Task: estimate the BLYP result for BaSrAsCl (P4/mmm) (remark: doubtful).
Answer: shear modulus (Hill average) 19.33 GPa, Young's modulus (Hill average) 47.74 GPa, elastic constant C11 55.43 GPa, elastic constant C12 21.54 GPa, elastic constant C13 9.13 GPa and elastic constant C33 80.30 GPa

Task: estimate the PW91 result for Cd₃SSeTe (P3m1).
Answer: bulk modulus 46 GPa

Q: What does GGA-PBE give for Li₂Pb₂Mg₂O₅ (P3̄m1)?
A: The volume is 12.2 Å³ per atom.

Task: estimate the HSE06@PBE result for SnSiO₄ (Cmmm).
Answer: computed smallest direct gap 4.182 eV

Q: What does GGA-PBEsol give for Al3P2As (Imm2)?
A: The lowest optical phonon at the zone centre (negative if imaginary) is 106.2 cm⁻¹, the mean electronic relative permittivity is 8.696 and the long-wavelength refractive index (mean over directions) is 2.949.

Q: What does B3LYP give for InGa₃As₂Sb₂ (Cmm2) ((001)-plane biaxial strain: +2%)?
A: The computed band gap is 0.71 eV.

In the lab, Cu3VS4 (P-43m) shows a = 5.37 Å (cubic, P-43m cell) and a density of 4 g/cm³ (sulvanite, specific gravity).
Q: What does GGA-PBEsol give for sulvanite Cu₃VS₄?
A: The lattice constant a is 5.317 Å, the density is 4.085 g/cm³ and the mean distance to the nearest neighbour is 2.227 Å.

Q: What does GGA-PBE give for Pb₂ZrNbO₆ (P4/mmm) (-0.75% uniaxial deformation along [001])?
A: The mean transverse strain is 0.202 %.

Task: estimate the r2SCAN+rVV10 result for an ultrathin sheet of ZrNBr (biaxial strain ε∥ = +2%).
Answer: electron affinity 4.71 eV

Task: estimate the GGA-PBE result for a sheet of TiS2.
Answer: electron affinity 5.72 eV

Task: estimate the CHGNet 0.3.0 (machine-learned potential) result for In₃AlAs₄ (Cm) (+1.5% shear, axes [001] and [010]).
Answer: energy relative to the unstrained cell 0.062 meV/atom and shear stress 0.015 GPa

Task: estimate the GGA-PBEsol result for Cs₂HgSe (Fm3̄m).
Answer: volume 37.8 Å³ per atom

Task: estimate the GGA-PBE result for Sc2BiAlO6 (R3).
Answer: volume 12.2 Å³ per atom

When LaAlO3 (R-3c) at ambient pressure is measured, the volume is 10.85 Å³/atom (diffraction).
Task: estimate the BLYP result for rhombohedral LaAlO₃ (under 9 GPa).
Answer: volume 11.0 Å³ per atom

Task: estimate the GGA-PBEsol result for an ultrathin sheet of Bi₂Se₂Te.
Answer: ionization potential 5.90 eV

Task: estimate the optB86b-vdW result for BaHg (Pm3̄m) (+2% biaxial strain in (001), no Poisson relaxation) (remark: without LO-TO splitting).
Answer: highest zone-center phonon frequency 70 cm⁻¹